First-principles data

LiMn3Te4 in Pm-3m; r2SCAN; average volume per atom: 24 Å³/atom
Ru2WO7 in Pc, monoclinic; r2SCAN+rVV10; average volume per atom: 11 Å³/atom
Cs3MgInSn3 in P21/m, monoclinic, no spin; r2SCAN; average volume per atom: 47 Å³/atom
Pb3ZrO5 in Pca21; r2SCAN+rVV10; average volume per atom: 17 Å³/atom
Au2RuO6 in P42/mnm; r2SCAN; average volume per atom: 11 Å³/atom
NiRuTaO6 in Cmmm, orthorhombic; HSE06; average volume per atom: 11 Å³/atom
GaBN2 in P21, monoclinic; r2SCAN; average volume per atom: 10 Å³/atom
CoAlCrBSe6 in P3, trigonal; r2SCAN+rVV10; average volume per atom: 20 Å³/atom
Ni2WO5 in P-1, triclinic; r2SCAN+U; average volume per atom: 11 Å³/atom
Ac4Mn3AlSi4B12 in C222; r2SCAN; average volume per atom: 14 Å³/atom
NaAgSiF6 in P21/c; r2SCAN; average volume per atom: 13 Å³/atom
BiNi3O6 in Pnma, orthorhombic; r2SCAN+U+rVV10; average volume per atom: 10 Å³/atom
Sr6Ge in Cmmm, orthorhombic; r2SCAN; average volume per atom: 52 Å³/atom
Mn2CoSi in P4/nmm, tetragonal; r2SCAN; average volume per atom: 12 Å³/atom
FeO2 in Pbcn, orthorhombic; r2SCAN; average volume per atom: 9 Å³/atom [experiment: FeO2 (P1): volume 14.21 Å³/atom (diffraction)]
ordered Sn0.8Ge0.2S2 in R-3m, rhombohedral; r2SCAN+rVV10; average volume per atom: 29 Å³/atom